First-principles data

alpha-HfNBr by r2SCAN+rVV10 → volume per atom 21.0 Å3/atom [observed: volume = 21.12 Å³/atom (diffraction)]
10^18 cm⁻³ Na-doped CdTe from growth at 900 °C and anion share 0.25 by VASP (PBEsol) → log₁₀(p/cm⁻³) 13.61, acceptor binding energy 0.0498 eV, common logarithm of the compensating charge per cubic centimetre 17.93, μ − μ_sat -0.531 eV